Computed values

Formula & Space group & System & Functional & Remark & Result & expt. \\
\hline
trigonal AlBN2 (11-20) surface & P3m1 & 5.7 Å film & DFT-PBEsol & - & IP 5.11 eV & - \\
orthorhombic In6P4SbAs & C222 & - & PET-OMAD-S (machine-learned potential) & - & bulk modulus 57 GPa & - \\
monoclinic CdMgW2O8 & P2 & - & PET-MAD-S 1.6 (machine-learned potential) & - & mean atomic volume 11.7 Å3/atom & - \\
orthorhombic Hf4Sn2SiGeO16 & Pmmm & - & DFT-PBEsol & doubtful: it includes the strain energy of another functional's geometry & ΔHf -2.68 eV/atom & - \\
CdHgZnS3 & P3m1 & (11-20) surface, 6.1 Å film & DFT (LDA) & - & electron affinity 4.53 eV & - \\
rhombohedral V3Sb2 & R-3m & - & DFT-PBEsol & - & ΔHf -0.20 eV/atom & - \\
CoCuAl2 & P4/mmm & - & DFT (LDA) & - & DOS near EF (about ±0.2 eV) 0.528 states/eV per atom; average Fermi velocity 4.265 10⁵ m/s; max. atomic spin moment ms 0.000 Bohr magnetons & - \\
MgO & F-43m & Li substituting for Mg, 1 in 16 & SCAN & - & total magnetic moment per cell 1 Bohr magnetons; max. atomic spin moment ms 0.163 Bohr magnetons & - \\
rhombohedral Hg2PI & R3m & two-dimensional structure, 1 layer & vdW-DF-cx & doubtful & work function 3.91 eV & - \\
tetragonal PdNiGe (001) surface & P4/nmm & 12.4 Å film & DFT-PBEsol & - & surface energy per unit area 1.28 J/m^2 & - \\
AgInTe2 & R3m & (11-20) surface, 9.3 Å film & DFT-PBE & - & avg. NN distance rNN 2.768 angstrom; separation of the film's two opposite outermost atomic planes 8.012 angstrom; separation of the closest pair of atoms 2.718 angstrom & - \\
tetragonal FeCoPd (100) surface & I4mm & 4.3 Å film & DFT-PBE & - & work function 4.31 eV & - \\
CrCS & Pmn21 & (100) surface, 5.8 Å film & DFT-PBE & doubtful & work function 5.04 eV & - \\
K2HCl & R-3m & (11-20) surface, 4.3 Å film & DFT-PBE & - & surface energy per unit area 0.20 J/m^2 & - \\
tetragonal ZnInGaTe4 & I-4 & - & DFT-PBE & - & electron effective mass m* 0.09 m0 & - \\
rhombohedral PbSiGe2 (11-20) surface & R3m & 10.4 Å film & DFT (LDA) & doubtful: it includes the strain energy of another functional's geometry & surface energy per unit area 0.90 J/m^2 & - \\
rhombohedral CuZn (11-20) surface & R-3m & 5.2 Å film & DFT-PBEsol & - & work function 4.11 eV & - \\
rhombohedral In5P4As & R3m & - & DFT (LDA) & doubtful: it includes the strain energy of another functional's geometry & ΔHf -0.19 eV/atom & - \\
titanium disilicide (TiSi2) & - & (001)-cut slab, about 8 Å thick & DFT-PBEsol & - & work function 3.78 eV & - \\
TaNbC2 & P-6m2 & (11-20) surface, 3.7 Å film & DFT-PBE & - & surface energy per unit area 2.10 J/m^2 & - \\
monoclinic Cu2InGaO4 & C2/m & neutral Cu vacancy, 32-atom cell & DFT (r2SCAN) & - & theoretical maximum bandgap in the neighbourhood of the Fermi energy 0.895 eV; theoretical gap between the highest occupied and lowest unoccupied levels 0.000 eV & - \\
orthorhombic HfTiB4 & Immm & - & DFT-PBE & - & bulk modulus 250 GPa & - \\
Pb3ZrTi2O9 & Cmm2 & neutral O vacancy (next to 2 Ti), 30-atom cell, from the pure elements & DFT-PBE & - & formation enthalpy 4.66 eV & - \\
ferroelectric lithium tantalate (11-20) surface & R3c & 5.1 Å film & DFT-PBE & - & electron affinity 2.36 eV & - \\
15R-ZnS & R3m & Ga substituting for Zn (site 4 of 5), 1 in 20 & DFT-PBE & doubtful: the moment doesn't fit the electron count, so bands are partly filled on this k-mesh & total magnetic moment per cell 0.577 Bohr magnetons; max. atomic spin moment ms 0.169 Bohr magnetons & - \\
trigonal Rb2PdC2 & P-3m1 & - & DFT-PBE & - & theoretical direct band gap 1.714 eV & smallest direct gap 2.77 eV (powder, diffuse reflectance) \\
orthorhombic niobium(V) oxide (Nb2O5) & Pmmn & (010)-oriented surface, 19.3 Å film & DFT (LDA) & - & theoretical bandgap 1.11 eV & bulk Nb2O5 (phase not stated): band gap 3.4 eV (approximate) \\
cubic LiCdPtSn (110) surface & F-43m & 9.2 Å film & DFT (r2SCAN) & - & DOS near EF (about ±0.2 eV) 0.305 states/eV per atom & - \\
CeAl3 & Pm-3m & - & DFT (r2SCAN) & doubtful & DOS near EF (about ±0.2 eV) 1.477 states/eV per atom; average Fermi velocity 2.120 10⁵ m/s & - \\
chalcopyrite lithium indium telluride (110) surface & - & 6.9 Å film & rev-vdW-DF2 & doubtful: it includes the strain energy of another functional's geometry & surface energy per unit area 0.40 J/m^2 & - \\
NiCo2S4 & I41/amd & Sb substituting for Ni, 1 in 4 & revPBE & - & DOS near EF (about ±0.4 eV) 0.475 states/eV per atom & - \\
tetragonal ZrGa3 (100) surface & I4/mmm & 7.8 Å film & PBE+D2 & - & work function 4.17 eV & - \\